DFT results

At the r2SCAN level, the (100) IrFe$_{3}$ surface in #59 (4.0 Å thick layer) shows a mean density of states in a window of roughly ±0.2 eV centred on E$_{F}$ of 0.761 states/eV per atom, a near-E$_{F}$ spin polarization of -50.43 % and a largest local magnetic moment (spin contribution) of 3.313 μ_B.

At the HSE06 level, a (010) film of MoRuNi (about 8 Å thick (on the ordered crystal's own axes), with Cu for the outermost Ni) shows a mean density of states in a window of roughly ±0.2 eV centred on E$_{F}$ of 0.481 states/eV per atom.

According to HSE06, FeRuSrGe2 in I-4m2, #119 has a mean density of states in a window of roughly ±0.2 eV centred on E$_{F}$ of 0.293 states/eV per atom, a near-E$_{F}$ spin polarization of 18.88 % and a largest local magnetic moment (spin contribution) of 3.021 μ_B.

According to EV93, the (110) surface of Ir2Ni in Immm (13.0 Å film) has a mean density of states in a window of roughly ±0.2 eV centred on E$_{F}$ of 1.216 states/eV per atom.

Measurements on MnLaSi (P4/nmm) find an ordered moment of 3.27 μB (powder, for Mn, 1.4 K, neutron diffraction). According to rev-vdW-DF2, MnLaSi in #129 has a mean density of states in a window of roughly ±0.2 eV centred on E$_{F}$ of 0.814 states/eV per atom, a near-E$_{F}$ spin polarization of -62.01 % and a largest local magnetic moment (spin contribution) of 1.805 μ_B.

At the r2SCAN level, the (11$\bar{2}$0) NiPt$_{2}$Si$_{4}$ surface in #166 (7.5 Å thick layer) shows a mean density of states in a window of roughly ±0.2 eV centred on E$_{F}$ of 0.406 states/eV per atom.

According to r2SCAN, the (110) surface of Ti4AgAl5 in P4/mmm (8.0 Å film) has a mean density of states in a window of roughly ±0.2 eV centred on E$_{F}$ of 0.824 states/eV per atom.

According to OFR2, Np in #62 has a mean density of states in a window of roughly ±0.2 eV centred on E$_{F}$ of 2.225 states/eV per atom.

According to PBEsol, a (100)-oriented surface of Cu2GdGe2 in I4/mmm (t_film = 8.1 Å) has a mean density of states in a window of roughly ±0.2 eV centred on E$_{F}$ of 0.741 states/eV per atom, a near-E$_{F}$ spin polarization of -22.91 % and a largest local magnetic moment (spin contribution) of 7.014 μ_B.

According to HSE06, In$_{2}$VZr$_{3}$C$_{2}$ in #156 has a mean density of states in a window of roughly ±0.2 eV centred on E$_{F}$ of 0.261 states/eV per atom.

At the PBEsol level, the (101) surface of Cr2B in I4/mcm (8.1 Å film) shows a mean density of states in a window of roughly ±0.2 eV centred on E$_{F}$ of 0.992 states/eV per atom.

According to r2SCAN, a (110)-oriented film of CuAu$_{3}$Hf$_{2}$ (slab thickness of about 7 Å) has a mean density of states in a window of roughly ±0.2 eV centred on E$_{F}$ of 0.462 states/eV per atom.

At the HSE06 level, the (001) In$_{2}$RhLa surface in #63 (15.8 Å thick layer) shows a mean density of states in a window of roughly ±0.2 eV centred on E$_{F}$ of 0.429 states/eV per atom.

According to r2SCAN, the (110) surface of IrGaGe2 in Cmcm (3.6 Å film) (remark: doubtful) has a mean density of states in a window of roughly ±0.2 eV centred on E$_{F}$ of 0.317 states/eV per atom.

According to r2SCAN, the (001) surface of CoNi2 in Immm (3.7 Å film) has a mean density of states in a window of roughly ±0.2 eV centred on E$_{F}$ of 1.019 states/eV per atom, a near-E$_{F}$ spin polarization of -73.82 % and a largest local magnetic moment (spin contribution) of 1.966 μ_B.

At the r2SCAN+SOC level, the (11-20) surface of Pt2Zn4AlSi in P-6m2 (10.4 Å film) shows a mean density of states in a window of roughly ±0.2 eV centred on E$_{F}$ of 0.246 states/eV per atom.